{"compound": "BeZn3Te4", "space_group": "No. 121", "method": "hybrid DFT (HSE06)", "unit cell dimension a [Å]": 6.018, "c [Å]": 12.01, "crystallographic density Dx [g/cm³]": 5.464, "mean distance to the closest neighbouring atom [Å]": 2.533, "minimum interatomic distance [Å]": 2.460}
{"compound": "LiCuIn2Se4", "space_group": "No. 121", "system": "Cd at the In position, 1 out of 8", "method": "DFT (r2SCAN)", "unit cell dimension a [Å]": 5.867, "c [Å]": 11.77, "doped-site bond distance d_avg, averaged over the 4 nearest neighbours [Å]": 2.641, "atomic volume change ΔΩ/Ω0 [%]": 0.128}
{"compound": "FeCo2Ga", "space_group": "Fm-3m", "method": "DFT (PBEsol)", "unit cell dimension a [Å]": 5.636, "experiment": "a = 5.737 Å (L2_1)"}
{"compound": "ordered Ga0.75Al0.25As", "space_group": "No. 25", "system": "Si at the Ga position (site 2 of 2), 1 out of 12", "method": "DFT (r2SCAN)", "unit cell dimension a [Å]": 4.012, "cell length b [Å]": 8.024, "c [Å]": 5.680, "doped-site bond distance d_avg, averaged over the 4 nearest neighbours [Å]": 2.402, "atomic volume change ΔΩ/Ω0 [%]": 0.216}
{"compound": "ordered Ta0.5Nb0.5Ru3", "space_group": "No. 139", "method": "DFT (r2SCAN)", "unit cell dimension a [Å]": 5.478, "c [Å]": 15.47}
{"compound": "Y3ZrIr8", "space_group": "No. 8", "system": "Ca at the Y position (next to 12 Ir, 1 Y and 3 Zr), 1 out of 9", "method": "DFT (PBEsol)", "unit cell dimension a [Å]": 9.130, "cell length b [Å]": 5.271, "c [Å]": 9.128, "doped-site bond distance d_avg, averaged over the 16 nearest neighbours [Å]": 3.109, "atomic volume change ΔΩ/Ω0 [%]": -0.071}
{"compound": "Ru3Ni2Cu", "space_group": "No. 5", "method": "DFT (PBEsol)", "unit cell dimension a [Å]": 4.472, "cell length b [Å]": 7.714, "c [Å]": 4.457, "crystallographic density Dx [g/cm³]": 11.06, "mean distance to the closest neighbouring atom [Å]": 2.555, "β (conventional cell) [degrees]": 109.0}
{"compound": "Ba2PdAg3Sb4", "space_group": "P-4m2", "system": "Cd substituting for Ag (4-fold site), 1 in 12", "method": "DFT (r2SCAN)", "unit cell dimension a [Å]": 4.853, "c [Å]": 11.36, "doped-site bond distance d_avg, averaged over the 4 nearest neighbours [Å]": 2.839, "atomic volume change ΔΩ/Ω0 [%]": 0.436}
{"compound": "In3Ga3P2Sb4", "space_group": "No. 8", "method": "DFT (r2SCAN)", "unit cell dimension a [Å]": 14.48, "cell length b [Å]": 4.325, "c [Å]": 12.28}
{"compound": "In7GaP3As5", "space_group": "No. 1", "method": "DFT (r2SCAN)", "unit cell dimension a [Å]": 4.225, "cell length b [Å]": 7.318, "c [Å]": 14.65}
{"compound": "cubic CdTe", "method": "DFT (r2SCAN)", "unit cell dimension a [Å]": 6.557, "experiment": "a = 6.477 Å"}
{"compound": "SO3", "space_group": "P21/c", "method": "r2SCAN+D3(BJ)", "unit cell dimension a [Å]": 6.091, "cell length b [Å]": 4.046, "c [Å]": 8.957, "experiment": "a = 6.2, b = 4.06, c = 9.31 Å (X-ray diffraction, on the paper's own axes)"}